Simulation summary

Within GGA-PBE, rhombohedral NaNbO₃ [R3c, No. 161] is found to have a mean atomic volume of 12 Å^3/atom. Measurements on it find a volume of 11.93 Å³/atom (84 K, diffraction).

ordered In₀.₇₅Ga₀.₂₅N [R3m, No. 160] was studied in PET-MAD-S 1.6+D3(BJ) (machine-learned potential), where its mean atomic volume equals 14 Å^3/atom.

ScNbN₂O [Cmmm, No. 65] was studied in GGA-PBE, where its mean atomic volume equals 17 Å^3/atom.

Within GGA-PBEsol, Mg2Cd2HgTeSe4 [C2] is found to have a mean atomic volume of 29 Å^3/atom.